Computed values

Q: What does r2SCAN meta-GGA give for CoOsIr in Ama2, #40?
A: The bulk modulus is 323 GPa.

Q: What does HSE06 hybrid DFT give for sulvanite Cu3VS4 in P-43m, #215?
A: The computed least direct gap is 2.38 eV.

Q: What does r2SCAN+rVV10 give for Ba4Mo9S22 in P-1?
A: The net moment is 0.00 μB per atom.

Q: What does GGA-PBE give for Ti2WC3 in P-3m1, #164?
A: The density is 8.53 g/cm³, the energy above competing phases is 35 meV/atom, the cohesive energy is 7.66 eV/atom and the states at Fermi level is 0.30 per eV per atom.

Q: What does GGA-PBE give for AgIrF8 in P42_12, #90?
A: The computed band gap is 0.00 eV.

Task: estimate the r2SCAN meta-GGA result for MnCoNiGe in F-43m, #216.
Answer: energy of formation -0.29 eV per atom

Task: estimate the r2SCAN meta-GGA result for YTi2O4 in Cmcm.
Answer: energy of formation -3.22 eV per atom

Q: What does r2SCAN meta-GGA give for Yb4As2O in I4/mmm?
A: The net moment is 0.00 μB per atom.

Q: What does r2SCAN meta-GGA give for Ba3BeS4 in I-43m, #217?
A: The energy of formation is -1.89 eV per atom.

Q: What does r2SCAN+rVV10 give for CsCaFeTe3 in Cmcm, #63?
A: The energy of formation is -1.03 eV per atom.

Q: What does HSE06 hybrid DFT give for Tl3SrBr5 in P41?
A: The computed band gap is 3.92 eV.

Q: What does r2SCAN meta-GGA give for Mg2OsN4 in I-42d?
A: The energy of formation is -0.28 eV per atom.

Q: What does r2SCAN+rVV10 give for LiCrVF6 in P-31c, #163?
A: The volume is 10.6 Å³ per atom.

Q: What does r2SCAN+rVV10 give for Na5LiBi2 in P4/nmm, #129?
A: The net moment is 0.00 μB per atom.

Q: What does r2SCAN meta-GGA give for KMgBe3F9 in P-6, #174?
A: The net moment is 0.00 μB per atom.

Task: estimate the r2SCAN+rVV10 result for Li4GdAs2 in R-3m, #166.
Answer: volume 17.1 Å³ per atom

Q: What does r2SCAN meta-GGA give for Ti2NbRh in Fm-3m, #225?
A: The density is 7.69 g/cm³, the cohesive energy is 5.69 eV/atom and the states at Fermi level is 1.07 per eV per atom.

Task: estimate the GGA-PBE result for KCN in Imm2, #44.
Answer: computed least direct gap 5.84 eV

Task: estimate the r2SCAN meta-GGA result for Pm4Bi2O9 in Cm, #8.
Answer: density 7.38 g/cm³ and energy above competing phases 24 meV/atom

Task: estimate the a learned potential, on a structure that the potential relaxed and DFT didn't result for NaMnF3 in R3, #146.
Answer: volume by a learned potential, on a structure that it relaxed and DFT didn't 13.07 Å³ per atom, formation energy by a learned potential, on a structure that it relaxed and DFT didn't -2.984 eV per atom and energy above rivals by a learned potential, on a structure that it relaxed and DFT didn't 16 meV per atom
Experimentally, NaMnF3 (Pnma) has a volume of 12.76 Å³/atom (diffraction).

Task: estimate the r2SCAN meta-GGA result for Pa2V in P6/mmm, #191.
Answer: density 14.22 g/cm³, energy above competing phases 112 meV/atom, cohesive energy 5.70 eV/atom and states at Fermi level 1.04 per eV per atom

Task: estimate the r2SCAN+U result for Ag4Mn3O8 in P4_332, #212.
Answer: computed least direct gap 1.01 eV

Q: What does r2SCAN meta-GGA give for Ba2InOsO6 in Fm-3m, #225?
A: The volume is 14.0 Å³ per atom.

Q: What does r2SCAN meta-GGA give for Ruddlesden-Popper Ba2SnO4 in I4/mmm?
A: The computed least direct gap is 3.79 eV.

Q: What does r2SCAN+rVV10 give for NaFeCl4 in P212121?
A: The computed least direct gap is 2.23 eV.

Task: estimate the r2SCAN meta-GGA result for Mn4GeAs3 in Pmm2, #25.
Answer: volume 17.1 Å³ per atom

Task: estimate the r2SCAN+rVV10 result for Zn4MnN4F in I-4, #82.
Answer: largest atomic moment 1.64 μB, magnetisation 0.20 T and lead of parallel spins over the best other order 2 meV per magnetic atom

Q: What does HSE06 hybrid DFT give for CsLuI3 in P6_3/mmc, #194?
A: The density is 5.18 g/cm³ and the energy above competing phases is 103 meV/atom.

Q: What does r2SCAN+rVV10 give for Nb2BrCl in P-6, #174?
A: The density is 5.06 g/cm³, the energy above competing phases is 244 meV/atom, the cohesive energy is 4.80 eV/atom and the states at Fermi level is 0.22 per eV per atom.

Q: What does r2SCAN+U give for K2ScCrO4 in P2/m?
A: The net moment is 0.00 μB per atom.

Q: What does r2SCAN meta-GGA give for ZnCoCr4S8 in F-43m?
A: The computed band gap is 0.99 eV.

Task: estimate the r2SCAN meta-GGA result for Lu4O5S in C2/c, #15.
Answer: electronic permittivity by r2SCAN 4.57